DFT results

## MnO [I-4m2]
PBEsol results
largest spin moment on one atom: 3.996 μB
lab value: MnO (rock-salt, Fm-3m): ordered moment = 4.7 μB (for Mn)

## ordered FeS0.5Se0.5 [I212121], fixed Mn2SSe cell
PBE results
largest spin moment on one atom: 3.097 μB

## VTi3O8 [Immm], ε = +1% along [010], all other strain components zero
PBE results
largest spin moment on one atom: 0.881 μB
energy relative to the unstrained cell: 1.239 meV/atom
uniaxial stress, positive in tension: 4.163 GPa

## ReV11B8 [P2/m]
PBE results
largest spin moment on one atom: 0.000 μB

## GaFe2Lu [Pnma]
PBE results
largest spin moment on one atom: 2.250 μB

## MnBaSb2 [I4/mmm], ε = +1.5% along [001], all other strain components zero
optB86b-vdW results
largest spin moment on one atom: 3.585 μB
lab value: MnBaSb2 (I4/mmm): ordered moment = 3.95 μB (for Mn, at 4 K, by neutron diffraction, on a single crystal)

## LuNiTl4 [Cmcm]
PBE results
largest spin moment on one atom: 0.000 μB

## CrIrSr3O6 [R-3c]
PBE+U results
largest spin moment on one atom: 3.000 μB